Nb7Mo (space group I4/mmm) | PBEsol | density of states within about 0.2 eV of the Fermi level 1.272 states/eV per atom | shear modulus (Hill average) 26.04 GPa | Young's modulus (Hill average) 74.74 GPa | elastic constant C11 225.3 GPa | elastic constant C12 208.1 GPa | elastic constant C13 146.3 GPa
B5N3P2 (space group Imm2) | TASK | mean electron mass 0.38 m_e
CuIrMoW (space group Pmmm) | LDA | volume 13.9 Å³/atom
GeSi7 (space group P-4m2), -3% uniaxial strain along [001] | r2SCAN | mean transverse strain 0.844 %
Br₆Cs₂MnPb (space group P3̄m1) | r2SCANh | net moment 0.50 μB/atom
AsAuBaCa (space group F4̄3m), cell parameters taken from BaCaAuSb | PBEsol0 | calculated band gap 1.36 eV
Co₅Nb (space group Cmmm) | PBEsol+DMFT | largest lasting moment of a d shell in the paramagnet 0.584 μB | largest instantaneous moment of a d shell 1.738 μB | mass enhancement of the quasiparticles 1.873
Nb2CSi (space group Pmm2) | HSE12+SOC | volume 14.2 Å³/atom
Pb₂SSe₂Sn₂Te (space group Pmm2) | PET-OMat-S (machine-learned potential) | volume 29.8 Å³/atom
Ca2SrBr6 (space group P-62m) | AM05 (remark: doubtful) | hole mass (harmonic mean over directions) 0.855 m_e
InSSiTe₂ (space group C2) | r2SCAN+D3(BJ) | lattice constant a 6.821 Å | lattice constant b 11.70 Å | lattice constant c 7.103 Å | density 5.042 g/cm³ | mean distance to the nearest neighbour 2.406 Å | β of the conventional cell 91.56 °
Al₄Fe₅Si (space group P4/mmm), (110)-plane biaxial strain: +1.5% | PBEsol+DMFT | largest lasting moment of a d shell in the paramagnet 0.627 μB | largest instantaneous moment of a d shell 1.739 μB | mass enhancement of the quasiparticles 1.648
Ca₂MgPd₂ (space group Immm) | r2SCAN | volume 22.6 Å³/atom
NiV (space group P2₁/m) | OFR2 | energy of formation -0.18 eV/atom
Ba2Ca2SiGeTe8 (space group Pm) | r2SCAN | energy of formation -1.15 eV/atom
Br₃Cl₃Cs₂Li₄ (space group I222) | LDA | energy of formation -1.95 eV/atom
Au₂GeHgS₂Te₂ (space group C2) | LC-ωPBE | calculated smallest direct gap 6.524 eV
GeSi₃Ta₂ (space group P4mm) | r2SCAN | energy of formation -0.31 eV/atom
F₆SrZn₂ (space group P3̄1m), +1% [11̄00] uniaxial strain | r2SCAN | static permittivity 7.5
Hg₄SSe₂Te (space group Pmm2) | PET-OMAD-S (machine-learned potential) | bulk modulus 48 GPa
Cd2SeS (space group P3m1), 1 + 1 superlattice | PET-MAD-S 1.6+D3(BJ) (machine-learned potential) | mean lattice thermal conductivity at 300 K 6.730 W/(m K) | lattice thermal conductivity across the c axis at 300 K 6.784 W/(m K) | lattice thermal conductivity along the c axis at 300 K 6.622 W/(m K) | mean lattice thermal conductivity at 300 K with a single isotope of each element 6.916 W/(m K)
AgCaO₄P (space group I4̄) | vdW-DF-cx | mean electron mass 0.55 m_e
ReTa₄W (space group P4/mmm) | HSE06 | density of states within about 0.2 eV of the Fermi level 0.544 states/eV per atom
LiRu (space group P6̄m2) | AM05 | resistivity times mean free path, ρλ (in the basal plane) 3.614 10⁻¹⁶ Ω m² | resistivity times mean free path, ρλ (along c) 720.0 10⁻¹⁶ Ω m²
BeSe₂Zn (space group Pmn2₁) | PBEsol | lowest optical phonon at the zone centre (negative if imaginary) 65.34 cm⁻¹ | mean lattice thermal conductivity at 300 K 18.10 W/(m K) | mean lattice thermal conductivity at 300 K with a single isotope of each element 19.45 W/(m K)
skippenite (Bi₂Se₂Te) (space group R3̄m), (0001)-plane biaxial strain: -0.75% | LDA | volume 28.8 Å³/atom; vs lab value: unstrained Bi2Se2Te (R-3m): volume 29.43 Å³/atom (diffraction)
HfTi2Ru3 (space group P4/mmm) | PET-OMAD-S (machine-learned potential) | lowest optical phonon at the zone centre (negative if imaginary) 87.12 cm⁻¹
Ga₃InPSb₃ (space group P3m1), +2% strain along [0001], no Poisson relaxation | PBEsol | lowest optical phonon at the zone centre (negative if imaginary) 30.07 cm⁻¹
Ag₂PdS₂ (space group Cmc2₁) | r2SCAN | mean electron mass 0.24 m_e
BiCs₂Li₄Sb (space group Pmm2) | LDA (remark: doubtful) | hole mass (harmonic mean over directions) 0.254 m_e
CGe₃Pb₂ (space group Imm2), cell parameters taken from Sn₂Ge₃C | PBEsol (remark: doubtful) | density of states within about 0.2 eV of the Fermi level 0.198 states/eV per atom
S₅SeSr₄ (space group Cm) | HSE06 | calculated band gap 2.71 eV